Simulation summary

With r²SCAN+U, we obtain for Ac2Cu2O5 [Pbam] a volumetric mass density of 9.14 g/cm3 and a formation energy with respect to competing phases of -8 meV/atom.
Calculations on Zn3GeO5 [P-1] with r²SCAN yield a volumetric mass density of 4.85 g/cm3, a formation energy with respect to competing phases of 46 meV/atom and a crystal binding energy relative to isolated atoms of 4.18 eV per atom.
With r²SCAN, we obtain for Al5AuSi4 [P-4m2] a volumetric mass density of 3.78 g/cm3, a formation energy with respect to competing phases of 172 meV/atom, a crystal binding energy relative to isolated atoms of 3.98 eV per atom and an electronic density of states at the Fermi level N(EF) of 0.19 per eV per atom.
Calculations on Ge4Sn5 [P-3m1] with r²SCAN yield a volumetric mass density of 5.52 g/cm3, a formation energy with respect to competing phases of 37 meV/atom, a crystal binding energy relative to isolated atoms of 3.50 eV per atom and an electronic density of states at the Fermi level N(EF) of 0.02 per eV per atom.
With r²SCAN, we obtain for BeN2Si [Pmc21] a volumetric mass density of 3.26 g/cm3, a formation energy with respect to competing phases of 6 meV/atom and a crystal binding energy relative to isolated atoms of 5.90 eV per atom. As measured, BeN2Si (wurtzite, P63mc) has a density of 3.24 g/cm³ (X-ray density).
With r²SCAN+U, we obtain for FeO6Sc2Y [Pna21] a volumetric mass density of 4.40 g/cm3 and a formation energy with respect to competing phases of 48 meV/atom.
With r²SCAN, we obtain for AlGe2Ni [Pnma] a volumetric mass density of 6.10 g/cm3, a formation energy with respect to competing phases of 365 meV/atom, a crystal binding energy relative to isolated atoms of 3.97 eV per atom and an electronic density of states at the Fermi level N(EF) of 0.40 per eV per atom.
With r²SCAN, we obtain for cubic O3Y2 a volumetric mass density of 5.02 g/cm3, a formation energy with respect to competing phases of -550 meV/atom and a crystal binding energy relative to isolated atoms of 7.22 eV per atom. As measured, O3Y2 (Ia-3) has a density of 5.06 g/cm³ (bixbyite, single crystal) and a cohesive energy of 7.21 eV per atom (with the zero-point motion left in, extrapolated to 0 K, from enthalpies of formation and atomisation).
With r²SCAN, we obtain for Ge2O5W [P-1] a volumetric mass density of 7.26 g/cm3, a formation energy with respect to competing phases of 90 meV/atom and a crystal binding energy relative to isolated atoms of 5.50 eV per atom.
Calculations on La3ScGe3 [P-62m] with r²SCAN yield a volumetric mass density of 5.92 g/cm3, a formation energy with respect to competing phases of 266 meV/atom, a crystal binding energy relative to isolated atoms of 4.63 eV per atom and an electronic density of states at the Fermi level N(EF) of 0.39 per eV per atom.
With r²SCAN, we obtain for CaRu2Si [Pmma] a volumetric mass density of 6.06 g/cm3, a crystal binding energy relative to isolated atoms of 4.99 eV per atom and an electronic density of states at the Fermi level N(EF) of 0.785 per eV per atom.
Calculations on CaCr6Sn [I4/mmm] with r²SCAN yield a volumetric mass density of 5.89 g/cm3, a formation energy with respect to competing phases of 204 meV/atom, a crystal binding energy relative to isolated atoms of 3.27 eV per atom and an electronic density of states at the Fermi level N(EF) of 0.28 per eV per atom.
Calculations on N2ScV [I41/amd] with r²SCAN yield a volumetric mass density of 5.09 g/cm3, a formation energy with respect to competing phases of 91 meV/atom, a crystal binding energy relative to isolated atoms of 6.25 eV per atom and an electronic density of states at the Fermi level N(EF) of 0.17 per eV per atom.
With r²SCAN, we obtain for AlMgN4NbW [Pmma] a volumetric mass density of 8.35 g/cm3, a formation energy with respect to competing phases of 37 meV/atom and a crystal binding energy relative to isolated atoms of 6.10 eV per atom.
With r²SCAN+rVV10, we obtain for O7OsSb2 [Cc] a volumetric mass density of 7.83 g/cm3, a formation energy with respect to competing phases of 86 meV/atom, a crystal binding energy relative to isolated atoms of 4.71 eV per atom and an electronic density of states at the Fermi level N(EF) of 0.23 per eV per atom.
Calculations on LiO3 [P42nm] with r²SCAN+rVV10 yield a volumetric mass density of 2.07 g/cm3, a formation energy with respect to competing phases of 179 meV/atom and a crystal binding energy relative to isolated atoms of 3.15 eV per atom.